| formula | symmetry | method | remark | result | experimental value |
|---|---|---|---|---|---|
| Ta2Nb3In | P4/mmm | DFT-r2SCAN | - | absolute value of the nuclear quadrupole coupling constant of indium 71.2 MHz; maximum indium nuclear quadrupole resonance (NQR) frequency 11.9 MHz | - |
| K4(H6TeO6)(P4O12)·2H2O | C2/c | DFT-r2SCAN | - | cell volume per atom 12 Å³/atom | volume 12.07 Å³/atom (diffraction) |
| Ti3NbO8 | Cmc2_1 | r2SCAN+U shifted to the HSE06 gap | - | RI at 589 nm (along a) 1.57; index of refraction along b at a wavelength of 589 nm 1.85; refractive index nc at 589 nm 2.00 | - |
| Pd8Si2Bi | C2/m | DFT-r2SCAN | - | reflectance at a wavelength of 450 nm 52 %; reflectance at a wavelength of 550 nm 55 %; reflectance at a wavelength of 633 nm 57 %; reflectance at a wavelength of 650 nm 58 % | - |
| Sr2BiScO6 | R-3 | DFT-r2SCAN | - | effective mass of conduction electrons within the a–b plane 0.64 m₀; me* along c 0.70 m₀ | - |
| In2UI4Cl2 | C2/m | r2SCAN+rVV10 | - | per-atom electron population of the occupied I(5p) states 5.2; I 5p-band center vs. VBM (occupied states) -2.11 eV; per-atom electron population of the occupied Cl(3p) states 5.3; Cl 3p-band center vs. VBM (occupied states) -3.39 eV | - |
| Sr3ZnGa3 | C2/m | DFT-r2SCAN | - | ρλ along the worst axis 43.8 ×10⁻¹⁶ Ω m² | - |
| La3Rh2Pt7 | R-3m | DFT-r2SCAN | - | per-atom electron population of the occupied La(5d) states 2.1; centroid of the occupied La 5d PDOS (EF = 0) -3.28 eV; per-atom electron population of the occupied La(4f) states 0.2; centroid of the occupied La 4f PDOS (EF = 0) -2.39 eV; per-atom electron population of the occupied Rh(4d) states 8.3; centroid of the occupied Rh 4d PDOS (EF = 0) -2.21 eV | - |
| Sc8C3OSe4 | R-3m | DFT-r2SCAN | - | small-sphere absorption in water over the 400–700 nm range 11 μm²/μm³; small-sphere absorption in water over the 700–1350 nm range 8.2 μm²/μm³ | - |
| TaVPd6 | P4/mmm | DFT-r2SCAN | - | density of states at the Fermi level 0.34 per eV per atom | - |
| Y5ZrBi6 | C2/m | r2SCAN+rVV10 | - | formation energy -1.0 eV atom⁻¹ | - |
| Y3Cu4Zn4 | Immm | DFT-r2SCAN | - | energy width ΔE of the hyperbolic window 0.00 eV; interband ε2 averaged over 800–2500 nm 41 | - |
| Sr2CaUS6 | P2_1/c | r2SCAN+rVV10 | - | mh* (⊥ ab plane) 1.4 m₀; mh* along b 7.0 m₀; effective mass of holes in the a direction 7.5 m₀ | - |
| NbCo | Pnma | DFT-r2SCAN | - | per-atom electron population of the occupied Nb(4d) states 4.3; centroid of the occupied Nb 4d PDOS (EF = 0) -2.61 eV; per-atom electron population of the occupied Co(3d) states 7.8; centroid of the occupied Co 3d PDOS (EF = 0) -2.39 eV | - |
| Bi7Sb3 | R3m | r2SCAN+rVV10 | - | interband contribution to ε2 at 0.5 eV 89; interband contribution to ε2 at 0.75 eV 71; interband contribution to ε2 at 1 eV 63; interband contribution to ε2 at 1.25 eV 62; interband contribution to ε2 at 1.5 eV 56; interband contribution to ε2 at 2 eV 47 | - |
| K2HoNpO6 | Fm-3m | DFT-HSE06 | 4f levels left out | calculated VBM–CBM gap 3.1 eV | - |
| Li2PaTiSe4 | P2/m | DFT-HSE06 | - | calculated VBM–CBM gap 0.4 eV | - |
| Sr2CaRh4As3 | P-4m2 | DFT-r2SCAN | - | cell volume per atom 20 Å³/atom | - |
| Cs2BaNp2O7 | I4/mmm | DFT-HSE06 | - | calculated smallest direct band-gap energy Eg,dir 3.15 eV | - |
| Zr2S3 | P2_1/m | DFT-r2SCAN | - | per-atom electron population of the occupied Zr(4d) states 2.9; per-atom electron population of the occupied S(3p) states 4.6; centroid of the occupied S 3p PDOS (EF = 0) -4.47 eV | - |
| HfCuZnSn | Pmmm | DFT-r2SCAN | - | mean atoms-in-molecules (AIM) basin volume for Hf 15.0 Å³; mean atoms-in-molecules (AIM) basin volume for Cu 15.8 Å³; mean atoms-in-molecules (AIM) basin volume for Zn 15.9 Å³; mean atoms-in-molecules (AIM) basin volume for Sn 22.1 Å³ | - |
| Hf6CO | C2/m | DFT-r2SCAN | - | second-order elastic constant C46 -33.6 GPa | - |
| La8RhIr5 | I-4 | DFT-r2SCAN | - | mean atoms-in-molecules (AIM) basin volume for La 22.3 Å³; mean atoms-in-molecules (AIM) basin volume for Rh 29.2 Å³; mean atoms-in-molecules (AIM) basin volume for Ir 31.1 Å³ | - |
| YMnSi2 | Cmcm | r2SCAN with spin–orbit coupling | - | magnetocrystalline anisotropy constant 0.76 MJ/m³; E_MAE 0.32 meV per magnetic atom | - |